hexagonal Nb5CN4 (P-6m2, no. 187)
functional: MACE-MPA-0 (machine-learned potential)
volume per atom: 11.1 Å^3/atom

monoclinic ordered Sn0.25Si0.75O2 (C2, no. 5), +3% [010] uniaxial strain
functional: SevenNet-0 (machine-learned potential)
volume per atom: 17.1 Å^3/atom

orthorhombic ordered Si0.5Ge0.5 (Pmma, no. 51)
functional: PET-MAD-S 1.6 (machine-learned potential)
volume per atom: 21.4 Å^3/atom

rhombohedral PbSb2O6 (R-3m, no. 166), at 3 GPa
functional: PBE
volume per atom: 13.2 Å^3/atom
lab value: PbSb2O6 (P-31m) at ambient pressure: volume 14.54 Å³/atom (diffraction)

K2WCl6 (Fm-3m)
functional: PBEsol
volume per atom: 24.9 Å^3/atom

trigonal GeC (P3m1, no. 156), (0001) biaxial strain, ε = -3%
functional: GFN1-xTB (tight binding)
volume per atom: 11.8 Å^3/atom

tetragonal MnCoPt3Ni3 (P-4m2, no. 115)
functional: PBE
volume per atom: 13.2 Å^3/atom

Ge2Sb2Te5 (Cm)
functional: vdW-DF
volume per atom: 35.3 Å^3/atom

hexagonal Al3Ta3N8 (P-6, no. 174), at 10 GPa
functional: LDA
volume per atom: 12.9 Å^3/atom

orthorhombic MgSnP2C2 (Pmm2, no. 25)
functional: r2SCAN
volume per atom: 19.0 Å^3/atom

orthorhombic Hf2Au3Al3 (Amm2, no. 38)
functional: SevenNet-0 (machine-learned potential)
volume per atom: 17.7 Å^3/atom

trigonal ScTiSO6 (P312, no. 149)
functional: PBE
volume per atom: 10.5 Å^3/atom

SrCaTe2 (P4/mmm)
functional: PET-OMat-S (machine-learned potential)
volume per atom: 35.5 Å^3/atom

trigonal Zn3SeTe2 (P-3m1, no. 164)
functional: PET-OMAD-S (machine-learned potential)
volume per atom: 21.2 Å^3/atom

rhombohedral ordered MgGe0.5Si0.5O3 (R3, no. 146)
functional: PBEsol
volume per atom: 9.3 Å^3/atom

trigonal InAl5N5Sb (P3m1, no. 156)
functional: r2SCAN
volume per atom: 14.0 Å^3/atom

VSe (Fm-3m)
functional: r2SCAN
remark: not the ground state
volume per atom: 19.5 Å^3/atom
lab value: VSe (P63/mmc): volume 16.59 Å³/atom (diffraction)

Cd5HgS3Te3 (P3m1)
functional: PBE
volume per atom: 30.9 Å^3/atom

monoclinic Se (C2/m, no. 12)
functional: LDA
volume per atom: 21.5 Å^3/atom
lab value: Se (P21/c): volume 29.25 Å³/atom (150 K, diffraction)

orthorhombic ordered KTa0.5Nb0.5O3 (Amm2, no. 38), (001) biaxial strain, ε = -0.75%
functional: PET-MAD-S 1.6 (machine-learned potential)
volume per atom: 12.8 Å^3/atom

δ-WN (P-6m2), +3% biaxial strain in the (0001) plane
functional: CHGNet 0.3.0 (machine-learned potential)
volume per atom: 10.6 Å^3/atom
lab value: unstrained WN (P-6m2): volume 10.23 Å³/atom (diffraction)

tetragonal NaBiTi2O6 (P4/mmm, no. 123)
functional: SevenNet-l3i5 (machine-learned potential)
volume per atom: 11.9 Å^3/atom

trigonal ordered Ti0.8Zr0.2Se2 (P-3m1, no. 164)
functional: PBE+D3(BJ)
volume per atom: 21.2 Å^3/atom

orthorhombic ordered LiAuSnSb1.5As0.5 (Fmm2, no. 42)
functional: PBE
volume per atom: 26.7 Å^3/atom